Simulation summary

compound, symmetry, system, theory, remark, result, measured
Tl3Cu7Mg16Al6Se32, #111, -, r²SCANh, -, formation energy -1.06 eV per atom, -
ScGaO3, #185, -, r²SCAN, -, density 4.97 g/cm³; energy above competing phases -1 meV/atom; cohesive energy 6.05 eV/atom, -
Nb24As17S10, #8, (001) face, RPBE, "on (001), next to As and S", barrier to splitting gaseous H2 in RPBE 1.59 eV; transition-state energy for splitting H2 in RPBE 1.59 eV; energy of H2's fragments side by side in RPBE 0.88 eV, -
Co3Ge2, #166, -, r²SCAN, -, energy of the cheapest swap of two unlike atoms 1.83 eV, -
CsTi21AlSn6Bi4, #38, -, r²SCAN+rVV10, -, largest atomic moment 0.91 μB; magnetisation 0.00 T; size of the spin polarisation at Fermi level 0.00 %, -
BaSb2O6, P-31m, -, r²SCAN, -, shear modulus 44 GPa; Young's modulus 114 GPa, -
SrO2, #139, -, "a learned potential, harmonic, on a structure that the potential relaxed and DFT didn't", -, "lowest optical phonon at Γ (negative if imaginary) by a learned potential 146 cm⁻¹; highest phonon at Γ without the LO shift by a learned potential 902 cm⁻¹; lowest phonon among the waves that double the cell (negative if imaginary) by a learned potential 85 cm⁻¹; most imaginary phonon (negative, or 0 if there is none) by a learned potential 0 cm⁻¹; top of the phonon spectrum by a learned potential 906 cm⁻¹; mean phonon frequency by a learned potential 270 cm⁻¹", "highest zone-centre phonon 865 cm⁻¹ (powder, Raman)"
BaSr3Ga2Nb2O12, P4/nmm, -, r²SCAN, -, shear modulus 99 GPa; Young's modulus 250 GPa, -
VNi5Zn2, I4/mmm, -, r²SCAN, -, net magnetic moment 0.00 μB per atom, -
Ba8Ni3Ta4O24, #166, -, r²SCAN+U, -, shear modulus 41 GPa; Young's modulus 110 GPa, -
Al2SiO5, Pnnm, -, r²SCAN, -, hole self-trapping energy 1.17 eV; depth of the self-trapped hole's level 2.71 eV, -
Zr2AlSi2, #127, -, r²SCAN, -, density 5.13 g/cm³; energy above competing phases 107 meV/atom; cohesive energy 5.55 eV/atom; states at Fermi level 0.75 per eV per atom, -